We ran GGA-PBEsol on a (0001) slab of hexagonal KMo3Te3 [#176] (thickness t = 9.1 Å) and found that its calculated band gap is 0.24 eV.

We ran PW91 on Mn substituting for V in NbV2WSi8 [Pmmm] (1 in 4) and found that its mean density of states in a window of roughly ±0.4 eV centred on EF is 0.339 states/eV per atom.

We ran GGA-PBEsol on a (1 0 0) slab of tetragonal HfNi2Si2 [#139] (thickness t = 3.7 Å) and found that its mean density of states in a window of roughly ±0.2 eV centred on EF is 0.619 states/eV per atom.

We ran DFT-LDA on the (10-10) surface of MoP [P63/mmc] (8.3 Å film) and found that its surface energy per unit area is 1.90 J/m².

We ran DFT-LDA on a (0 0 1) slab of cubic MnGe [#198] (thickness t = 4.6 Å) and found that its mean density of states in a window of roughly ±0.2 eV centred on EF is 0.717 states/eV per atom, its spin polarization around the Fermi energy is -16.38 % and its maximum spin magnetic moment on a single atom is 2.453 Bohr magnetons.

We ran GGA-PBEsol on the (11-20) surface of Hg2Mg3S4Se [R3m] (6.2 Å film) and found that its surface energy per unit area is 0.44 J/m².

We ran DFT-LDA on a (0 1 0) slab of α-HGaO2 [#62] (thickness t = 6.0 Å) (remark: doubtful: it includes the strain energy of another functional's geometry) and found that its surface energy per unit area is 1.38 J/m².

When Mg8SiGe3 [Pm-3m] is calculated with DFT-LDA, the vt (polycrystal) is 4.083 km s⁻¹ and the Debye temperature from elastic constants is 485.0 K.

We ran PET-OMat-S (machine-learned potential) on orthorhombic BaMg2PbSb [#25] and found that its heat of formation is -0.50 eV/atom.

We ran GGA-PBE on a (0 1 0) slab of monoclinic HfZrO4 [#11] (thickness t = 7.1 Å) and found that its calculated smallest direct gap is 3.619 eV.

We ran GGA-PBE on cubic TlCl [#225] and found that its calculated band gap is 2.55 eV. In the lab, TlCl (cubic, Pm-3m) shows a band gap of 3.2 eV.

When a (11-20) slab of rhombohedral ScAlN2 [#166] (thickness t = 6.1 Å) is calculated with GGA-PBE, the electron affinity (EA) is 2.75 eV.

We ran vdW-DF2 on the (110) surface of rock-salt TiC [Fm-3m] (15.3 Å film) and found that its electron work function is 4.02 eV. In the lab, it shows a work function of 3.7 eV ((110) face).

When monoclinic KO3Cl [#11] is calculated with r²SCAN, the length of lattice vector a is 4.636 Å, the lattice parameter b is 5.561 Å, the cell length c is 6.875 Å, the ρ_calc is 2.413 g/cc, the mean nearest-neighbour (NN) spacing is 1.748 Å and the interaxial angle β in the conventional cell is 107.9 degrees. In experiments on it, a = 4.657, b = 5.591, c = 7.099 Å (single crystal, single-crystal X-ray diffraction, on the paper's own axes) and the density is 2320 kg/m³ (298 K).

When neutral antisite silicon on the germanium sublattice (Si_Ge) (site 5 of 5) in monoclinic SiGe5N8 [#6] (28-atom supercell, elemental reference states) is calculated with GGA-PBE, the E_f is -2.19 eV.

We ran HSEsol on tetragonal SbVO4 [#119] (remark: not the ground state) and found that its magnetization M is 0.33 μ_B/atom.

When NaLiCu2O2 [Immm] is calculated with GGA-PBEsol (remark: doubtful: the cell and its end members may not have kept one structure), the excess enthalpy over a mechanical mixture of I4/mmm LiCuO and I4/mmm NaCuO is 46.28 meV atom⁻¹.

When trigonal PdAuSn2 [#164] is calculated with GGA-PBE, the mean atomic volume is 22.1 Å3/atom.

When the (10-11) surface of In [R-3m] (8.6 Å film) is calculated with GGA-PBE, the mean nearest-neighbour (NN) spacing is 3.250 Å, the separation of the film's two opposite outermost atomic planes is 5.538 Å and the separation of the closest pair of atoms is 3.250 Å.

We ran PET-OMat-S (machine-learned potential) on a (1 0 0) slab of monoclinic Mg4PdZn [#12] (thickness t = 20.1 Å) and found that its surface energy per unit area is 0.66 J/m².

When tellurium substituting for antimony (Te_Sb) (next to 3 Ga and 1 In) in trigonal InGa2Sb3 [#156] (substitution level 1/12) is calculated with GGA-PBEsol (remark: doubtful: it includes the strain energy of another functional's geometry), the substitution energy E_sub is 0.05 eV.

We ran GGA-PBE on a (0 1 0) slab of M'-YTaO4 [#13] (thickness t = 5.4 Å) and found that its IP is 7.72 eV.

We ran GGA-PBEsol on NaAgSc2TeSe3 [Pmmm] and found that its mean atomic volume is 21.9 Å3/atom.

We ran GGA-PBE on a neutral vacant phosphorus site (Va_P) in hexagonal WP [#187] (36-atom host supercell) and found that its mean density of states in a window of roughly ±0.4 eV centred on EF is 0.481 states/eV per atom.

When a neutral native germanium interstitial (Ge_i) in monoclinic Ge2SiN4 [#9] (28-atom supercell, elemental reference states) is calculated with r2SCAN+D3(BJ) (remark: doubtful: it includes the strain energy of another functional's geometry), the E_f is 8.28 eV.

When a (0 1 0) slab of monoclinic Zn5S4Se [#8] (thickness t = 5.7 Å) is calculated with GGA-PBEsol, the electron affinity (EA) is 3.70 eV.

We ran GGA-PBE on a sheet of SiSe2 and found that its electron affinity (EA) is 3.27 eV.

We ran r²SCAN on a substitutional boron dopant (B_C) in cubic C [#227] (substitution level 1/54) and found that its length of lattice vector a is 3.570 Å, its average of the 4 shortest interatomic distances from the doping site is 1.582 Å and its ΔV_atom/V_atom is 0.577 %.

We ran HSE on the (11-20) surface of Ga2AlAsSb2 [P3m1] (4.2 Å film) and found that its electron affinity (EA) is 3.45 eV.

We ran GGA-PBEsol on a neutral vacant indium site (Va_In) (site 2 of 2) in trigonal Cu4In3GaO8 [#164] (48-atom host supercell) and found that its total magnetic moment per cell is 3 Bohr magnetons and its maximum spin magnetic moment on a single atom is 0.231 Bohr magnetons.

We ran GGA-PBEsol on aluminum substituting for zinc (Al_Zn) (site 1 of 5) in trigonal MgZn5S3Se3 [#156] (substitution level 1/15) and found that its length of lattice vector a is 3.950 Å, its cell length c is 19.28 Å, its average of the 4 shortest interatomic distances from the doping site is 2.386 Å and its ΔV_atom/V_atom is 1.586 %.

When neutral antisite antimony on the gallium sublattice (Sb_Ga) in GaSb-I (32-atom host supercell) is calculated with PBEsol+D3(BJ) (remark: doubtful), the total magnetic moment per cell is 0.476 Bohr magnetons and the maximum spin magnetic moment on a single atom is 0.077 Bohr magnetons.